DFT results

orthorhombic Cr₂PI (space group Pmn2₁) by GGA-PBE => a-axis lattice constant 3.774 Å, b lattice parameter 6.685 Å, c 6.316 Å, crystal density 5.458 g/cc, mean nearest-neighbour (NN) spacing 2.560 Å, shortest bond length from Cr to its first coordination sphere 2.414 Å
hexagonal AlB₇N₈ (space group P6̄m2) by r2SCAN+D3(BJ) => a-axis lattice constant 2.602 Å, c 26.82 Å, crystal density 2.267 g/cc, mean nearest-neighbour (NN) spacing 1.502 Å
monoclinic TiV₂NbO₈ (space group C2/m), +2.4% equibiaxial strain in (010) by GGA-PBE => a-axis lattice constant 9.572 Å, b lattice parameter 5.846 Å, c 4.786 Å, crystal density 4.596 g/cc, mean nearest-neighbour (NN) spacing 1.963 Å, shortest bond length from O to its first coordination sphere 1.953 Å
rhombohedral TaV₂MoO₆ (space group R3), uniaxial [0001] strain of -1% by GGA-PBE => a-axis lattice constant 4.918 Å, c 15.19 Å, crystal density 7.434 g/cc, mean nearest-neighbour (NN) spacing 2.001 Å, shortest bond length from Ta to its first coordination sphere 2.062 Å, longest Ta bond length in the first coordination shell 2.143 Å
gupeiite (triiron silicide), at 5 GPa by GGA-PBE => a-axis lattice constant 5.559 Å, crystal density 7.562 g/cc, mean nearest-neighbour (NN) spacing 2.407 Å, shortest bond length from Si to its first coordination sphere 2.407 Å, longest Si bond length in the first coordination shell 2.407 Å, volumetric strain -2.155 %; vs expt.: Fe3Si (D0_3, Fm-3m) at ambient pressure: density = 7.25 g/cm³ (from lattice parameters); Fe3Si (gupeiite, Fm-3m) at ambient pressure: a = 5.67 Å
orthorhombic BaSrZr₂O₆ (space group Amm2), -0.5% equibiaxial strain in (001) by LDA => a-axis lattice constant 8.200 Å, b lattice parameter 5.801 Å, c 5.877 Å, crystal density 5.981 g/cc, mean nearest-neighbour (NN) spacing 2.179 Å, shortest bond length from Zr to its first coordination sphere 2.031 Å
orthorhombic ordered W₀.₂₅Mo₀.₇₅ (space group Pmma), uniaxial [001] strain of +2.4% by GGA-PBEsol => a-axis lattice constant 3.124 Å, b lattice parameter 4.390 Å, c 9.084 Å, crystal density 12.57 g/cc, mean nearest-neighbour (NN) spacing 2.694 Å, shortest bond length from W to its first coordination sphere 2.694 Å
tetragonal Sn₅SSeTe₃ (space group I4mm), +1% equibiaxial strain in (110) by GGA-PBE => a-axis lattice constant 4.450 Å, c 31.68 Å, crystal density 5.755 g/cc, mean nearest-neighbour (NN) spacing 2.929 Å, shortest bond length from Se to its first coordination sphere 2.802 Å, longest Se bond length in the first coordination shell 3.401 Å
orthorhombic K₂MnPI (space group Ima2), +2% equibiaxial strain in (100) by GGA-PBE (remark: not the ground state) => a-axis lattice constant 6.615 Å, b lattice parameter 7.763 Å, c 13.80 Å, crystal density 2.727 g/cc, mean nearest-neighbour (NN) spacing 2.951 Å, shortest bond length from P to its first coordination sphere 2.370 Å
monoclinic Li₂Ag₃In₃ (space group Cm) by GGA-PBE (remark: doubtful) => a-axis lattice constant 8.842 Å, b lattice parameter 4.492 Å, c 8.866 Å, longest In bond length in the first coordination shell 3.278 Å
Ga3TeSeS, sheet by r²SCAN => a-axis lattice constant 3.827 Å, b lattice parameter 19.74 Å, mean nearest-neighbour (NN) spacing 2.431 Å, height difference Δz between the highest and lowest atoms 5.203 Å, shortest bond length from Te to its first coordination sphere 2.627 Å, longest Te bond length in the first coordination shell 2.665 Å
orthorhombic TiIrO₄ (space group Pmmm), uniaxial [010] strain of +1% by GGA-PBE => a-axis lattice constant 3.076 Å, b lattice parameter 6.521 Å, c 6.542 Å, crystal density 7.695 g/cc, mean nearest-neighbour (NN) spacing 1.985 Å, shortest bond length from O to its first coordination sphere 1.975 Å
alpha-trisilicon tetranitride, +1% equibiaxial strain in (0001) by GGA-PBE => a-axis lattice constant 7.889 Å, c 5.631 Å, crystal density 3.070 g/cc, mean nearest-neighbour (NN) spacing 1.746 Å, shortest bond length from N to its first coordination sphere 1.739 Å, longest N bond length in the first coordination shell 1.766 Å; vs expt.: unstrained Si3N4 (α, P31c): a = 7.759, c = 5.613 Å, density = 3.2 g/cm³ (300 K)
monoclinic WMoP₂As₂ (space group Cm), +2% equibiaxial strain in (100) by r²SCAN => a-axis lattice constant 11.36 Å, b lattice parameter 3.295 Å, c 5.266 Å, crystal density 8.287 g/cc, mean nearest-neighbour (NN) spacing 2.369 Å, shortest bond length from As to its first coordination sphere 2.301 Å
trigonal ordered Mg₀.₅Zn₀.₅Te (space group P3m1), +2.4% equibiaxial strain in (0001) by GGA-PBEsol => a-axis lattice constant 4.500 Å, c 21.54 Å, crystal density 4.548 g/cc, mean nearest-neighbour (NN) spacing 2.698 Å, shortest bond length from Mg to its first coordination sphere 2.767 Å, longest Mg bond length in the first coordination shell 2.799 Å
tetragonal FeCoPtNi₅ (space group P4/mmm), uniaxial [110] strain of +1.2% by GGA-PBE => a-axis lattice constant 3.624 Å, c 7.147 Å, crystal density 10.67 g/cc, mean nearest-neighbour (NN) spacing 2.511 Å, shortest bond length from Ni to its first coordination sphere 2.499 Å, longest Ni bond length in the first coordination shell 2.591 Å
PdNi3Si4 (space group Pm), -1% uniaxial strain along [100] by GGA-PBE => a-axis lattice constant 5.259 Å, b lattice parameter 3.391 Å, c 5.793 Å, crystal density 6.346 g/cc, mean nearest-neighbour (NN) spacing 2.319 Å, shortest bond length from Ni to its first coordination sphere 2.255 Å
monoclinic Ge₄S₂SeTe (space group Pm) by rev-vdW-DF2 => a-axis lattice constant 4.460 Å, b lattice parameter 3.874 Å, c 10.94 Å, crystal density 4.928 g/cc, mean nearest-neighbour (NN) spacing 2.510 Å, conventional-cell β 90.65 °
berthierite (FeSb₂S₄), -2.4% equibiaxial strain in (001) by r²SCAN => a-axis lattice constant 11.02 Å, b lattice parameter 3.556 Å, c 14.14 Å, crystal density 5.123 g/cc, mean nearest-neighbour (NN) spacing 2.355 Å, shortest bond length from Fe to its first coordination sphere 2.251 Å; vs expt.: FeSb2S4 (Pnma): a = 11.401, b = 3.758, c = 14.148 Å (diffraction, on the paper's own axes); unstrained FeSb2S4 (berthierite, Pnma): density = 4.66 g/cm³ (calculated from cell data, X-ray cell)
trigonal K₃Sb₂Cl₉ (space group P321) by r²SCAN => a-axis lattice constant 7.524 Å, c 9.213 Å, crystal density 2.499 g/cc, mean nearest-neighbour (NN) spacing 2.726 Å, shortest bond length from K to its first coordination sphere 3.081 Å, longest K bond length in the first coordination shell 3.492 Å
InGaPAs (space group P3m1), +1.2% biaxial strain in the (0001) plane by GGA-PBEsol => a-axis lattice constant 4.105 Å, c 6.705 Å, crystal density 4.929 g/cc, mean nearest-neighbour (NN) spacing 2.482 Å, shortest bond length from As to its first coordination sphere 2.454 Å, longest As bond length in the first coordination shell 2.576 Å
orthorhombic CsCu₂Cl₃ (space group Cmcm), +1.6% equibiaxial strain in (001) by r²SCAN => a-axis lattice constant 9.967 Å, b lattice parameter 12.40 Å, c 5.197 Å, crystal density 3.787 g/cc, mean nearest-neighbour (NN) spacing 2.515 Å, shortest bond length from Cs to its first coordination sphere 3.523 Å; vs expt.: CsCu2Cl3 (Cmcm): a = 9.49, b = 11.88, c = 5.61 Å (diffraction, on the paper's own axes)
MgZn3O4 (space group Cc), -1% biaxial strain in the (001) plane by r²SCAN => a-axis lattice constant 10.27 Å, b lattice parameter 6.425 Å, c 5.694 Å, crystal density 5.027 g/cc, mean nearest-neighbour (NN) spacing 1.963 Å, shortest bond length from O to its first coordination sphere 1.954 Å
monoclinic CrPtO₂ (space group C2/m) by GGA-PBEsol => a-axis lattice constant 4.833 Å, b lattice parameter 2.904 Å, c 6.304 Å, crystal density 10.80 g/cc, mean nearest-neighbour (NN) spacing 1.966 Å, conventional-cell β 104.0 °